Calculated properties

bcc Sr by DFT (PBEsol) => bulk modulus K 13 GPa; vs experiment: Sr (Fm-3m): bulk modulus 11.61 GPa
Sr2ZrTiO6 in Fm-3m by DFT (r2SCAN) => lattice constant a 8.058 Å, D_calc 5.209 g/cm³, average nearest-neighbor distance 2.146 Å, smallest first-neighbour distance of titanium 1.956 Å, maximum first-shell Ti–neighbour separation r_max 1.956 Å
MnFe4Co3 in Cmm2, +1.5% biaxial strain in the (001) plane, other dimensions held by DFT (PBE) => density of states within about 0.2 eV of the Fermi energy 0.994 states/eV per atom, spin polarization near the Fermi level -11.60 %, maximum local spin moment 2.640 μB, average in-plane normal stress (+ tensile, − compressive) 5.963 GPa
La2GeSiO7 in Cm by MACE-MPA-0 (machine-learned potential) => formation enthalpy -3.05 eV atom⁻¹
cubic pyrochlore Ca2Ta2O7 by DFT (PBE) => static relative permittivity 68.2; vs experiment: Ca2Ta2O7 (monoclinic weberite polytype): static permittivity 22.6 (ceramic, microwave frequency, corrected for porosity)
RbScTiO4 in I4mm by DFT (r2SCAN) => V/N 15.2 Å³ per atom
Sr2CaTi2O7 in I4mm, (100) in-plane biaxial strain of +0.75% by rigid-ion Morse (force field) => strain energy 1.042 meV/atom, average in-plane normal stress (+ tensile, − compressive) 1.730 GPa
InBNP in Amm2 by rVV10 => formation enthalpy 0.60 eV atom⁻¹
As4Se3S3, 2D form by DFT (PBE) => CBM effective mass 0.90 m_0
Li2TaAsO6 in R3 by DFT (PBEsol) => V/N 9.6 Å³ per atom
In in P63/mmc by DFT (PBEsol) => V/N 25.5 Å³ per atom; vs experiment: In (I4/mmm): volume 25.49 Å³/atom (diffraction)
In2NBr in P-6m2 by r²SCAN+rVV10 (remark: doubtful) => c-axis lattice parameter 18.48 Å
VPt7Si5Ge3 in Pm by DFT (PBEsol) => V/N 15.2 Å³ per atom
WMoTe4 in Pmmn by rVV10 => maximum first-shell Mo–neighbour separation r_max 2.768 Å
Mo3ReS8 in P-6m2 by WC => calculated band gap E_g 0.00 eV
CaAu5 in F-43m by DFT (r2SCAN) (remark: doubtful: the k-mesh, or the interpolation on it, may be too coarse) => DOS at E_F 0.310 states/eV per atom
YSc2Ga2N5 in R-3m, on the lattice of YSc2In2N5 by DFT (PBEsol) => average nearest-neighbor distance 2.291 Å, ⟨d⟩ from the Ga site to its 6 NNs 2.266 Å
hematite (Fe2O3) by LAK (remark: doubtful: the run may have ended in a false, metastable or unconverged electronic or spin state) => calculated minimum vertical band gap 1.732 eV; vs experiment: smallest direct gap 2.58 eV (corundum, photoelectrochemical spectral response)
Al8P7As in Cm, (010) in-plane biaxial strain of +2% by GLLB-SC (remark: doubtful) => harmonic mean of the directional hole effective masses 0.433 m_0
PtPdGeSi in Pmn21 by DFT (PBE) => maximum first-shell Si–neighbour separation r_max 2.590 Å
ScMg2Se3F in P-6m2, (0001) in-plane biaxial strain of -1.5% by hybrid DFT (HSE06) => calculated band gap E_g 2.46 eV
CrVO4 in Cmmm by DFT (PBEsol) => magnetic moment 0.50 μ_B/atom
ZnSnO2 in P4mm by DFT (r2SCAN) (remark: doubtful) => harmonic mean of the directional hole effective masses 1.101 m_0
GaB2N2As in P3m1, at the lattice parameters of GaB2N2P by LAK => calculated band gap E_g 0.00 eV